SrI2 (space group Pbca); DFT (r2SCAN); clamped-ion permittivity ε_∞ computed with the r2SCAN functional: 3.62
GaAlN2 (gallium aluminum nitride) (space group #33); DFT (r2SCAN); clamped-ion permittivity ε_∞ computed with the r2SCAN functional: 4.74 [experimental value: Al0.5Ga0.5N (alloy, P63mc): electronic permittivity = 4.4 (film, in the basal plane, infrared ellipsometry)]
Ga4SnSb2Te (space group #121); DFT (r2SCAN); clamped-ion permittivity ε_∞ computed with the r2SCAN functional: 15.64
chalcopyrite-type BeSiP2; DFT (r2SCAN); clamped-ion permittivity ε_∞ computed with the r2SCAN functional: 8.67